Ga<sub>2</sub>B<sub>4</sub>N<sub>3</sub>P<sub>3</sub> in P3m1, same cell size and shape as Al<sub>2</sub>B<sub>4</sub>N<sub>3</sub>P<sub>3</sub> | rev-vdW-DF2 (remark: doubtful: a control may not isolate what it is meant to, or may not be quite as described) | density of states within about 0.4 eV of the Fermi level 0.206 states/eV per atom
MgCdZn4O6 in R3 | DFT (LDA) | volume 12.1 Å³ per atom
MgCdCl₄, two-dimensional crystal | PBE0 | calculated band gap 6.51 eV
MgZnSSe in P3m1 | DFT (LDA) | calculated smallest direct gap 1.639 eV
VCuI<sub>2</sub>F in P2/m | DFT (LDA) | magnetic moment 0.59 μB per atom
SnSi2Ge3 in C222 | GFN1-xTB (tight binding) (remark: without LO-TO splitting) | highest zone-center phonon 344 cm⁻¹
WMoSi<sub>4</sub> in C2/m, biaxial ε<sub>∥</sub> = -1%, (001) plane | DFT-PBEsol | lattice constant a 8.361 Å | lattice constant b 3.163 Å | lattice constant c 6.409 Å | density 8.285 g/cm³ | mean distance to the nearest neighbour 2.573 Å | shortest distance from W to its first shell of neighbours 2.587 Å
α-tin monoxide in P4/nmm | rev-vdW-DF2 | density 6.242 g/cm³ | mean distance to the nearest neighbour 2.246 Å | lattice constant a 3.846 Å | lattice constant c 4.846 Å | mean distance from the Sn site to its 4 nearest neighbours 2.246 Å; vs experiment: density 6.446 g/cm³ (tetragonal), a = 3.796 Å (litharge type (B10))
sodium iodide in P6<sub>3</sub>/mmc | r²SCAN+D4 | calculated band gap 4.21 eV; vs experiment: NaI (Fm-3m): band gap 5.9 eV (at an uncertain temperature)
Ga<sub>3</sub>InO<sub>6</sub> in R3 | DFT-r2SCAN | bulk modulus 212 GPa
Sb<sub>2</sub>SeTe<sub>2</sub> in R3m, biaxial ε<sub>∥</sub> = +1.6%, (0001) plane | GW (G0W0@PBEsol) (remark: doubtful: the gap is so narrow that the bands may be crossed or inverted) | calculated smallest direct gap 0.112 eV; vs experiment: unstrained Sb2SeTe2 (alloy, R-3m): band gap 0.24 eV (300 K, infrared transmission)
MnZrO<sub>3</sub> in R3c | DFT-r2SCAN (remark: not the ground state; doubtful: it includes the strain energy of another functional's geometry) | formation energy -3.01 eV per atom
MnFe2Ni3 in C2/m, -0.5% biaxial strain in the (100) plane | DFT-PBEsol | magnetic moment 1.49 μB per atom
SnSi<sub>7</sub>C<sub>8</sub> in P3m1, +1.5% uniaxial deformation along [11-20] | SevenNet-l3i5 (machine-learned potential) | volume 11.3 Å³ per atom
Ru<sub>2</sub>Ni<sub>3</sub>Zn in P4/mmm, same cell size and shape as Fe<sub>2</sub>Ni<sub>3</sub>Zn | DFT-PBE | density of states within about 0.4 eV of the Fermi level 1.006 states/eV per atom
Fe<sub>2</sub>CoPtNi<sub>8</sub> in Amm2 | PET-OMat-S (machine-learned potential) | formation energy -0.07 eV per atom
InGaPAs in P3m1 | PET-MAD-S 1.6 (machine-learned potential) (remark: without LO-TO splitting) | highest zone-center phonon 316 cm⁻¹
Ge<sub>2</sub>N<sub>2</sub>O in Cmc2<sub>1</sub>, +1.5% equibiaxial strain in (001), other strain components zero | PW91 (remark: doubtful) | hole mass (harmonic mean over directions) 1.562 m_e
CuAu-ordered AlGaAs2 in P-4m2 | DFT-HSE06 | calculated smallest direct gap 1.522 eV
B<sub>4</sub>SbAs<sub>2</sub>P in P-42m | PBE+D3(BJ) (remark: doubtful) | electron effective mass 0.30 electron masses
MgFeGa<sub>4</sub>O<sub>8</sub> in F-43m, under an applied pressure of 9 GPa | DFT (LDA) (remark: doubtful) | density of states within about 0.4 eV of the Fermi level 0.212 states/eV per atom | spin polarisation near the Fermi level -98.53 %
In<sub>6</sub>P<sub>5</sub>As in C222, biaxial ε<sub>∥</sub> = -2.4%, (001) plane | GFN1-xTB (tight binding) (remark: without LO-TO splitting) | highest zone-center phonon 356 cm⁻¹
Zr3GeO8 in Immm, +1% uniaxial strain along [010] | DFT-PBE | energy relative to the unstrained cell 1.191 meV/atom | uniaxial stress, positive in tension 3.437 GPa
Na2CaOF2 in P4/mmm, -0.5% uniaxial strain along [001] | DFT-PBE | volume 16.9 Å³ per atom